Ca2ZnIn2 (space group C2/m) by PBEsol => volume per atom 25.9 Å3/atom
Sr4As2ClBr (space group P-1) by HSE06 => formation energy -1.76 eV per atom
C24H18NPS (space group P-1), under 1 GPa by RS-DDH => theoretical band gap 4.68 eV
Fe2Ni9Sn (space group P4/mmm) by MACE-MPA-0 (machine-learned potential) => bulk elastic modulus 193 GPa
BaPbTa2Se6 (space group P4/mmm) by MACE-MPA-0 (machine-learned potential) => volume per atom 26.0 Å3/atom
Pt5Ga3 (space group Pbam) by r2SCAN => crystal density 16.52 g/cc, average nearest-neighbor distance 2.574 Å, cell length a 5.528 Å, lattice constant b 10.92 Å, c 3.945 Å, mean bond length between the Ga site and its 12 nearest neighbours 2.782 Å
C8H12S4 (space group P-1), under 1 GPa by HSE06+D3 => volume per atom 10.4 Å3/atom
SrCaTi4O10 (space group P1) by HSE06 => formation energy -3.28 eV per atom
HfGaIr2 (space group Fm-3m) by r2SCAN => crystal density 16.71 g/cc, average nearest-neighbor distance 2.733 Å, cell length a 6.312 Å, mean bond length between the Ga site and its 8 nearest neighbours 2.733 Å
RuNiAl2 (space group P4/mmm) by SevenNet-0 (machine-learned potential) => shear modulus (VRH average) 49.90 GPa, polycrystalline Young's modulus (Hill) 139.2 GPa, C11 271.5 GPa, C12 215.0 GPa, C13 185.4 GPa, C33 266.8 GPa
Pb2CaNBi (space group P4/mmm) by r2SCAN => crystal density 8.882 g/cc, average nearest-neighbor distance 2.688 Å, cell length a 5.146 Å, c 4.783 Å, mean bond length between the Bi site and its 12 nearest neighbours 3.555 Å
MnIr7 (space group I4/mmm) by PBEsol => formation energy -0.08 eV per atom
PtCu3 (space group Pm-3m), +1% biaxial strain in the (110) plane by TM => density of electronic states g(E) within roughly 0.2 eV on either side of the Fermi level 0.471 states/eV per atom
cubic palladium diselenide, +5.4% shear deformation between [110] and [001] by PBEsol => strain energy per atom 3.433 meV/atom, shear stress σs 1.253 GPa
PbFBr (space group Cmcm), starting from the Cmcm structure by HSE06 (remark: doubtful: it includes the strain energy of another functional's geometry) => formation energy -1.72 eV per atom
Cu2CrI6 (space group R3) by PBEsol+DMFT => largest screened d-shell local moment in the paramagnetic phase 3.506 μ_B, instantaneous d-shell moment (maximum over sites) 3.696 μ_B
ZrRhAl5 (space group P4/mmm), -2.4% biaxial strain parallel to (100) by HSEsol => density of electronic states g(E) within roughly 0.2 eV on either side of the Fermi level 0.235 states/eV per atom
CrTi3C2N2 (space group P-6m2) by PBEsol+DMFT => largest screened d-shell local moment in the paramagnetic phase 1.576 μ_B, instantaneous d-shell moment (maximum over sites) 2.344 μ_B, ratio of the quasiparticle effective mass to the band mass 2.788
Ir4Pt6Ni2CuAu3 (space group P1), at 6 GPa by r2SCAN => volume per atom 14.3 Å3/atom
UNiP2 (space group P4/nmm) by PET-OMat-S (machine-learned potential) (remark: without LO-TO splitting) => highest-frequency Γ mode without LO–TO splitting 354 cm^-1
hcp aluminium (space group P63/mmc), +5.4% shear deformation between [0001] and [11-20] by GW (G₀W₀@PBEsol) => density of electronic states g(E) within roughly 0.2 eV on either side of the Fermi level 0.408 states/eV per atom, avg. Fermi velocity vF 14.14 10⁵ m/s
AgGaTeS (space group I212121), on the lattice of AgInTeS by HSE03 => theoretical band gap 0.95 eV
AsI2 (space group P-1) by PBEsol+D3 => shear modulus (VRH average) 11.83 GPa, polycrystalline Young's modulus (Hill) 30.61 GPa, Poisson's ratio (Hill) 0.293
Ga2S3 (space group I41md), +1% uniaxial strain along [001] by PET-OMat-S+D3(BJ) (machine-learned potential) => volume per atom 24.1 Å3/atom [measured: unstrained Ga2S3 (Cc): volume = 21.34 Å³/atom (294 K, diffraction)]